Calculated properties

## D019 Ti3Sn (P63/mmc), at 12 GPa
LDA results
mean atomic volume: 15.6 Å³/atom

## GaSc2AlN4 (I4/mmm), at 6 GPa
r²SCAN+D3(BJ)-ATM results
mean atomic volume: 9.9 Å³/atom

## hcp Ru (P63/mmc)
MS2 results
mean atomic volume: 13.4 Å³/atom
expt.: volume 13.57 Å³/atom (diffraction)

## SrRu₂As₂ (I4/mmm, #139)
PET-OMat-S (machine-learned potential) results
mean atomic volume: 20.2 Å³/atom

## MgHgSeTe (R3m, #160)
PBE results
mean atomic volume: 31.9 Å³/atom

## MnCo (Pm3̄m, #221), +3% biaxial strain in the (111) plane
PET-OMat-S (machine-learned potential) results
mean atomic volume: 12.1 Å³/atom

## Zn₄SSe₃ (P1, #1), Cm order with 42% unlike pairs
r²SCAN results
mean atomic volume: 21.9 Å³/atom

## Hf₂TiVN₄ (P2/m, #10), -1.6% biaxial strain in the (001) plane
MACE-MPA-0 (machine-learned potential) results
mean atomic volume: 10.3 Å³/atom